Computed values

Calculations on Sb2Se2Te (R-3m) (uniaxial strain ∥ [0001]: -2%) with rev-vdW-DF2 yield a volume per atom of 28.6 Å³ per atom. When unstrained Sb2Se2Te (R3m) is measured, the volume is 28.79 Å³/atom (diffraction). With SevenNet-l3i5 (machine-learned potential), we obtain for CeSnO4 (P4/mmm) (-3% biaxial strain in the (001) plane) a volume per atom of 12.1 Å³ per atom. With DFT-PBEsol, we obtain for InAl5AsSb5 (P3m1) (at 1.5 GPa) a volume per atom of 28.2 Å³ per atom. Calculations on AgPdH3 (P63/mmc) with MACE-MPA-0 (machine-learned potential) yield a volume per atom of 9.9 Å³ per atom. With DFT-r2SCAN, we obtain for Ni7Ag (Fm-3m) a volume per atom of 11.4 Å³ per atom. With mBEEF, we obtain for CrFe4Pt (F-43m) a volume per atom of 13.0 Å³ per atom. With DFT-HSE06, we obtain for NbMoB2 (Amm2) a volume per atom of 10.7 Å³ per atom. With CHGNet 0.3.0 (machine-learned potential), we obtain for In4N2PSb (P3m1) (-1% biaxial strain in the (0001) plane) (remark: doubtful: it relaxed to a cell whose proportions differ from the given one's by over 8%) a volume per atom of 21.8 Å³ per atom. Calculations on Ga3In2Bi5 (I-4m2) (+2.4% biaxial strain in the (100) plane) with PET-OMat-S (machine-learned potential) yield a volume per atom of 37.5 Å³ per atom. Calculations on lead monotelluride (P63/mmc) (uniaxial strain ∥ [11-20]: -0.8%) with GFN1-xTB (tight binding) yield a volume per atom of 30.1 Å³ per atom. As measured, unstrained PbTe (Fm-3m) has a volume of 33.61 Å³/atom (298 K, diffraction). Calculations on GaAlSb2 (R3m) with DFT-r2SCAN yield a volume per atom of 29.2 Å³ per atom. Calculations on HfMoB2 (Amm2) with optB88-vdW yield a volume per atom of 11.5 Å³ per atom. Calculations on 6H-zinc monosulfide (at 1.5 GPa) with r2SCANh yield a volume per atom of 19.2 Å³ per atom. When ZnS (16-layer polytype, P63mc) at ambient pressure is measured, the volume is 19.78 Å³/atom (diffraction). With SevenNet-0 (machine-learned potential), we obtain for CaRh2TlPb (I4mm) (at 5 GPa) (remark: doubtful: it relaxed to a cell whose proportions differ from the given one's by over 8%) a volume per atom of 22.0 Å³ per atom. With DFT (LDA), we obtain for Zr6ZnSn (Pm-3) a volume per atom of 20.3 Å³ per atom. With DFT-r2SCAN, we obtain for CsRbNaAlH6 (F-43m) (-0.5% biaxial strain in the (001) plane) a volume per atom of 15.0 Å³ per atom.